{"compound": "trigonal Co6N", "space_group": "#162", "system": "without spin polarization", "method": "PBEsol", "average volume per atom [Å³ per atom]": 9.5}
{"compound": "tetragonal Ba3SrMg4", "space_group": "#123", "system": "-1.5% [001] uniaxial strain", "method": "r2SCAN", "average volume per atom [Å³ per atom]": 40.3}
{"compound": "B1 CaO", "system": "(110) in-plane biaxial strain of -3.6%", "method": "rigid-ion Morse (force field)", "average volume per atom [Å³ per atom]": 13.0, "expt.": "unstrained CaO (Fm-3m): volume 13.92 Å³/atom (298 K, diffraction)"}
{"compound": "cubic ZrPt7", "space_group": "#225", "method": "r2SCAN", "average volume per atom [Å³ per atom]": 15.8}